Computed values

crystal; symmetry; method; remark; result; lab value
HfAu₈; P3̄1m; revTPSS; -; "ρ_calc 18.75 g/cc; DOS at the Fermi level 0.43 per eV per atom"; -
TiTaOs₂(3 3 1); Fm3̄m; r²SCAN; -; work function 4.24 eV; -
Zr7N9; C2/m; r²SCAN; -; mean atomic volume 12.3 Å³ per atom; -
Cu; Fm3̄m; r²SCAN; -; bulk modulus 164 GPa; bulk modulus = 138 GPa (293 K, 99.9% purity)
InAlBr₄; Pnna; r²SCAN; -; net magnetization 0.00 μ_B/atom; -
Yb₂Si₅N₈; Pmn2₁; HSE06; -; calculated bandgap 2.44 eV; -
1T-SnSe₂; -; r2SCAN+rVV10; -; mean atomic volume 26.4 Å³ per atom; volume = 25.64 Å³/atom (diffraction)
Cs₃Ta₁₈W₁₂Sn₂Sb₄; C2/m; r2SCAN+rVV10; -; "shear modulus of elasticity 31 GPa; modulus of elasticity in tension 81 GPa"; -
CsScW₂O₈; P3̄m1; r²SCAN; -; mean atomic volume 20.0 Å³ per atom; -
LiPrMo₂O₈; P2/c; r2SCANh; 4f levels left out; calculated bandgap 4.26 eV; -
ThV₂SiCP; P4/mmm; r²SCAN; -; bulk modulus 179 GPa; -
Zn2TaN3; Cmc21; r²SCAN; -; net magnetization 0.00 μ_B/atom; -
KBa₂AsO; Pnma; r2SCAN+rVV10; -; bulk modulus 41 GPa; -
Ba₂(SO₄)₂·H₂O; P3₁21; HSE06; -; calculated Eg^dir 7.31 eV; -
Hf₃Pb₂CN; R3m; r²SCAN; -; E_form -0.89 eV/atom; -
NaScSe₂; R3̄m; r2SCANh; -; calculated bandgap 2.24 eV; -
KCuS₄; C2/c; HSE06; -; "calculated Eg^dir 2.67 eV; ρ_calc 2.55 g/cc; formation energy ΔEcp relative to the most competing phases 59 meV per atom"; -
Cs₃AsS₄(1 1 0); Pnma; r2SCAN+rVV10; perhaps lowered by a distortion; surface energy per unit area 0.29 J/m^2; -
Zr₃Ti₂Si₃(1 0 0); Pnma; r²SCAN; -; surface energy per unit area 1.98 J/m^2; -
TlInP₂; R3m; HSE06; -; calculated bandgap 0.26 eV; -
Li₂Ni₂Ga₂Al; R3̄m; r²SCAN; -; E_form -0.45 eV/atom; -
Ta₂Os₄IrGeB₂; P4/mbm; r²SCAN; -; E_form -0.41 eV/atom; -
Mg3AsN; P63/mmc; HSE06; -; calculated bandgap 0.34 eV; -
LiCuAl₂Se₄; I4̄; DD-r2SCANH with spin-orbit coupling; -; calculated bandgap 3.48 eV; -
Li₁₀Lu₁₀O₁₉; C2; r2SCAN, harmonic; -; "lowest optical phonon frequency ω_opt(Γ) in r2SCAN (< 0 if imaginary) 77 cm-1; highest Γ-point phonon frequency without LO-TO splitting (r2SCAN) 663 cm-1; lowest cell-doubling phonon frequency (r2SCAN, negative if imaginary) 47 cm-1; softest unstable phonon frequency calculated with the r2SCAN functional (negative, or 0 if there is none) 0 cm-1; r²SCAN maximum phonon frequency ω_max 684 cm-1; average phonon frequency (r2SCAN) 296 cm-1"; -
Bi2GeO5; Cmc21; r²SCAN; -; mean atomic volume 14.7 Å³ per atom; volume = 14.46 Å³/atom (diffraction)
Sc₃Hf₂TiC₄; P3m1; r²SCAN; -; "ρ_calc 6.54 g/cc; formation energy ΔEcp relative to the most competing phases 29 meV per atom; cohesive energy Ec 6.79 eV/atom; DOS at the Fermi level 0.43 per eV per atom"; -
Li₄BaSrCaSi₂N₆(0 0 1); C2; r²SCAN; -; surface energy per unit area 1.03 J/m^2; -
PbCu2O3; C2/m; r2SCAN+U+rVV10; -; mean atomic volume 14.4 Å³ per atom; -
Sr₁₄Mg₂₇Sb₂₈; P3; r²SCAN; -; calculated bandgap 0.00 eV; -
RbKSeO3; P-3m1; HSE06; -; calculated bandgap 5.70 eV; -
Ca₃MgCdO₅; P1; HSE06; -; "HSE06 Fermi surface complexity factor for electrons 1; me* (HSE06, lightest direction) 0.38 mₑ; largest principal electron effective mass (HSE06) 0.40 mₑ; HSE06 minimum direct CB1–CB2 splitting near the CBM 2.3 eV; assured electron Fermi-surface complexity factor Nv*K* at the HSE06 level 1; assured DOS mass md* for electrons from HSE06 0.38 mₑ"; -